Q: What does DFT (LDA) give for bcc Cr (remark: doubtful)?
A: The elastic stiffness coefficient c44 is 102.1 GPa, the Poisson's ratio from the Hill-averaged bulk and shear moduli is 0.313, the longitudinal acoustic velocity (polycrystalline average) is 7.859 km/s, the transverse acoustic velocity vT in polycrystalline form is 4.103 km/s and the Debye temperature from elastic wave velocities is 617.9 K.
Measurements on it find a C44 of 100 GPa (bcc, single crystal, 300 K, adiabatic), a Poisson's ratio of 0.21 (bcc), a longitudinal speed of sound of 6608 m/s (293 K), a transverse speed of sound of 4.005 km/s (polycrystal, 293 K) and a Debye temperature of 630 K (compiled low-temperature limit).

Q: What does PW91 give for AgLiH2 (R-3m, no. 166) (remark: doubtful: it includes the strain energy of another functional's geometry)?
A: The E_f is -0.14 eV/atom.